Calculated properties

- COS (space group #160), at a pressure of 2 GPa: DFT (LDA) theoretical band gap 3.90 eV
- Mg3Zn5S6Se2 (space group #156), keeping the Cd3Zn5S6Se2 lattice: DFT-PBEsol theoretical band gap 1.48 eV
- C4H12Br6O4Ta2 (space group #2), at a pressure of 1.5 GPa: r²SCAN+D3(BJ)-ATM+SOC (remark: doubtful) mean electron effective mass 6.07 m_e
- TiSn2S4Se2 (space group #8): PET-MAD-S 1.6+D3(BJ) (machine-learned potential) shear modulus (Hill average) 20.21 GPa, Young's modulus (Hill average) 50.78 GPa, Poisson's ratio (Hill average) 0.256
- PtCo4Ni (space group #156): MS-PBEl net magnetic moment 1.35 μB/atom
- MgCdC2N4 (space group #166): DFT-r2SCAN volume 12.1 Å³/atom
- SrCaSn2O6 (space group P4/mmm): evGW0@r²SCAN theoretical smallest direct gap 3.941 eV, median energy of the optical transitions 11.18 eV
- MgCd2ZnTe4 (space group R3m), R3m order with 30% unlike pairs: DFT-r2SCAN hole mass (harmonic mean over directions) 0.335 m_e, energy relative to the R3m order with 40% unlike pairs 0.913 meV/atom
- Co3NiS6 (space group #148): DFT-r2SCAN density of states within about 0.2 eV of the Fermi level 0.503 states/eV per atom
- C6H14F2N2O10Sn2 (space group #2), at a pressure of 3 GPa: r²SCAN+rVV10 (remark: doubtful) mean electron effective mass 2.78 m_e
- Ti3NbAl2 (space group #123): DFT-PBEsol density of states within about 0.2 eV of the Fermi level 0.823 states/eV per atom
- In2Al3AsP4 (space group #160): DFT-r2SCAN mean electron effective mass 0.35 m_e
- La3Pd2O7 (space group #139): AM05+SOC density of states within about 0.4 eV of the Fermi level 0.184 states/eV per atom
- Sr2HfIrO6 (space group #12): MACE-MPA-0 (machine-learned potential) (remark: without LO-TO splitting) highest zone-center phonon frequency 723 cm-1
- Mg3SnGe5P6 (space group #8): MS0 density of states within about 0.4 eV of the Fermi level 0.232 states/eV per atom
- BeAu2GeO4 (space group #82): SevenNet-0 (machine-learned potential) lowest optical phonon at the zone centre (negative if imaginary) -37.72 cm⁻¹
- V2MoSe2Te4 (space group P3m1): DFT-r2SCAN net magnetic moment 0.22 μB/atom
- AgNi8In3 (space group #160), at a pressure of 2.5 GPa: PET-OMAD-S (machine-learned potential) volume 12.9 Å³/atom
- Ba4Hf3O10 (space group I4/mmm): DFT-r2SCAN volume 15.3 Å³/atom
- C6H4BrNO (space group P21/c): MACE-MPA-0+D3(BJ) (machine-learned potential) volume 12.5 Å³/atom; vs measured: volume 12.52 Å³/atom (290 K, diffraction)
- Co2PtMn (space group #47): DFT-r2SCAN density of states within about 0.4 eV of the Fermi level 0.913 states/eV per atom, largest spin moment on one atom 3.815 μB
- RbTaO3 (space group Pm-3m): DFT-HSE06 theoretical band gap 3.47 eV
- HfPd (space group #129): DFT-PBEsol density of states within about 0.2 eV of the Fermi level 0.828 states/eV per atom, mean Fermi velocity 2.755 10⁵ m/s
- stannite Cu2ZnGeS4, under uniaxial strain of +3% in the [001] direction: vdW-DF-C09 volume 18.8 Å³/atom
- MgGa2Se4 (space group #111): MS-B86bl volume 26.2 Å³/atom
- chalcopyrite ZnSnP2 (space group #122), +2% (001) biaxial strain: DFT-PBEsol median energy of the optical transitions 3.636 eV, energy relative to the unstrained cell 5.652 meV/atom, mean in-plane stress, positive in tension 2.040 GPa
- MgPb3Sn2Se6 (space group #156), under uniaxial strain of -1% in the [11-20] direction: SCAN (remark: doubtful: the gap is so narrow that the bands may be crossed or inverted) theoretical band gap 0.09 eV
- MgHgTe2 (space group #31): DFT (LDA) volume 33.2 Å³/atom
- CO2 (space group #60), at a pressure of 4.5 GPa: DFT (LDA) (remark: doubtful: the pseudopotential, basis or grid may have caused an error) theoretical band gap 6.99 eV
- Hg3PI3 (space group Pm): DFT-r2SCAN formation energy -0.34 eV/atom
- CaGeH6 (space group #148): DFT-HSE06 theoretical band gap 1.16 eV
- Co2Ni2Cu (space group #160): DFT-PBEsol volume 10.5 Å³/atom